Simulation summary

Task: estimate the r2SCAN meta-GGA result for Cu5AgNi2 in No. 25.
Answer: lattice constant a 2.599 Å, lattice constant b 3.484 Å, lattice constant c 10.51 Å, density 9.480 g/cm³, mean distance to the nearest neighbour 2.498 Å and shortest distance from Ag to its first shell of neighbours 2.599 Å

Task: estimate the r2SCAN meta-GGA result for zircon-type ScPO4 in No. 141.
Answer: lattice constant a 6.592 Å, lattice constant c 5.803 Å, density 3.686 g/cm³, mean distance to the nearest neighbour 1.639 Å, shortest distance from Sc to its first shell of neighbours 2.163 Å and longest distance from Sc to its first shell of neighbours 2.264 Å
Experiment gives it a = 6.574, c = 5.791 Å (diffraction) and a density of 3.71 g/cm³ (pretulite, calculated from X-ray cell).

Q: What does HSE06 hybrid DFT give for Al4GaN2P3 in No. 119 (uniaxially strained by +0.5% along [001])?
A: The lattice constant a is 3.572 Å, the lattice constant c is 24.67 Å, the density is 3.151 g/cm³, the mean distance to the nearest neighbour is 2.121 Å, the shortest distance from N to its first shell of neighbours is 2.002 Å and the longest distance from N to its first shell of neighbours is 2.007 Å.

Q: What does r2SCAN meta-GGA give for CV2 in No. 164 (uniaxially strained by +1.2% along [0001])?
A: The lattice constant a is 2.871 Å, the lattice constant c is 4.556 Å, the density is 5.815 g/cm³, the mean distance to the nearest neighbour is 2.020 Å, the shortest distance from C to its first shell of neighbours is 2.020 Å and the longest distance from C to its first shell of neighbours is 2.020 Å.
As measured, unstrained CV2 (Mo2C type, P-3m1) has a = 2.9, c = 4.587 Å and a density of 5.75 g/cm³ (x-ray).

Task: estimate the DFT (PBEsol) result for Eu2SiN2O2 in No. 164 (pressurized to 2 GPa).
Answer: lattice constant a 3.734 Å, lattice constant c 8.892 Å, density 6.062 g/cm³, mean distance to the nearest neighbour 1.977 Å, shortest distance from Eu to its first shell of neighbours 2.255 Å and longest distance from Eu to its first shell of neighbours 2.541 Å

Q: What does r2SCAN meta-GGA give for LaO2 in No. 12?
A: The lattice constant a is 6.804 Å, the lattice constant b is 4.122 Å, the lattice constant c is 6.676 Å, the density is 6.119 g/cm³, the mean distance to the nearest neighbour is 2.101 Å and the β of the conventional cell is 97.83 °.

Task: estimate the HSE06 hybrid DFT result for K2NiF4-type SnBa2O4.
Answer: lattice constant a 4.155 Å, lattice constant c 13.26 Å, density 6.635 g/cm³ and mean distance to the nearest neighbour 2.229 Å
Measurements on it find a = 4.14, c = 13.295 Å (K2MgF4 type). Measurements on SnBa2O4 (I4/mmm) find a density of 6.4 g/cm³ (nanostructure, experimental, nanocrystalline powder, hydrostatic in toluene).

Q: What does r2SCAN meta-GGA give for MoPt4Ni3 in I4/mmm?
A: The lattice constant a is 3.838 Å, the lattice constant c is 14.74 Å, the density is 16.10 g/cm³, the mean distance to the nearest neighbour is 2.635 Å, the shortest distance from Pt to its first shell of neighbours is 2.623 Å and the longest distance from Pt to its first shell of neighbours is 2.714 Å.